First-principles data

crystal; symmetry; case; theory; result; observed
tetragonal antiperovskite Mn3GeN; I4/mcm; -; PBE; "density 7.41 g/cm³; energy above competing phases -29 meV/atom; cohesive energy 4.41 eV/atom; states at Fermi level 0.66 per eV per atom"; -
alpha-NaOH; Cmcm; compare: structure; PBE; "volume in PBE 11.37 Å³ per atom; formation energy in PBE -1.318 eV per atom"; "formation enthalpy -425.61 kJ/mol (298.15 K); NaOH (P21/m): volume 10.98 Å³/atom (diffraction)"
rhombohedral K4BaS3; R-3m; -; r²SCAN; energy of formation -1.51 eV per atom; -
RbLaZnTe3; Cmcm; -; r²SCAN+rVV10; energy of formation -1.33 eV per atom; -